Computed values

Within DFT (PBEsol), tetragonal GeO2 (remark: without LO-TO splitting) is found to have a top zone-centre optical mode of 817 1/cm. As measured, GeO2 (P42/mnm) has a highest zone-centre phonon of 873 cm⁻¹ (rutile-type, 300 K, micro-Raman spectroscopy).